Simulation summary

formula & symmetry & system & theory & remark & computed energy band gap [eV] & measured \\
\hline
BN & F-43m & -2% biaxial strain in the (001) plane & GLLB-SC & - & 6.3 & unstrained BN (zincblende, F-43m): band gap = 6.4 eV (300 K, indirect) \\
InAlSi & No. 216 & lattice fixed to that of LiAlSi & PBEsol+D3(BJ) & - & 0.0 & - \\
GaAlN2 & No. 156 & - & HSE06@PBE & - & 4.2 & - \\
calcium carbodiimide & No. 166 & - & r2SCAN meta-GGA & - & 4.0 & - \\
molybdenum & No. 229 & under uniaxial strain of +3% in the [111] direction, other dimensions fixed & DFT (PBEsol) & - & 0.0 & unstrained Mo (Im-3m): band gap = 0 eV (a metal, no gap) \\
GaBP2 & No. 115 & - & DFT (PBEsol) & - & 0.2 & - \\
layered lithium niobite & - & biaxially strained by +0.75% in the (0001) plane & GW (G0W0@PBE) & - & 2.4 & - \\
wurtzite MgSe & P63mc & - & MS2 & - & 3.4 & MgSe (zinc blende, F-43m): band gap = 4.05 eV (300 K) \\
brucite MgH2O2 & No. 164 & at 6 GPa & HSE06@PBE & - & 7.0 & - \\
Sc2InN3 & No. 139 & - & HSE06 hybrid DFT & - & 1.6 & - \\
löllingite-type ruthenium diarsenide & - & - & DFT-LDA & - & 0.4 & band gap = 0.69 eV (powder, temperature-dependent resistivity) \\
ScGaN2 & No. 166 & - & DFT-LDA & - & 1.3 & - \\
W2Ta & I4/mmm & - & DFT (PBE) & - & 0.0 & - \\
GaBPSb & No. 156 & biaxially strained by +4.5% in the (0001) plane & PBEsol+SOC & doubtful: the gap is so narrow that the bands may be crossed or inverted & 0.1 & - \\
hexagonal lanthanum oxysulphide & - & - & mBJ & - & 3.9 & - \\
NaTaN2 & No. 166 & - & HSE06 hybrid DFT & - & 2.2 & - \\
CuAu-ordered GaAlAs2 & No. 115 & uniaxial strain ∥ [001]: -0.8% & AM05 & - & 1.0 & - \\
cubic perovskite CsCaBr3 & Pm-3m & - & DFT (PBE) & - & 4.4 & - \\
NaCl-type strontium monoxide & - & at 3 GPa & PBE0@PBE & - & 5.7 & SrO (Fm-3m) at ambient pressure: band gap = 5.7 eV \\
ScGaAlN3 & P3m1 & - & HSE03 & - & 2.3 & - \\
antifluorite dipotassium selenide & - & lattice fixed to that of K2S & HSE06@PBE & - & 3.2 & - \\
2H-silver gallate & No. 194 & - & DFT (PBEsol) & - & 0.7 & AgGaO2 (α, delafossite, R-3m): band gap = 2.38 eV \\
YScAlN3 & No. 156 & - & GW (G0W0@PBE) & - & 1.0 & - \\
NaGe2 & No. 164 & lattice fixed to that of SrGe2 & r²SCAN+D3(BJ) & - & 0.0 & - \\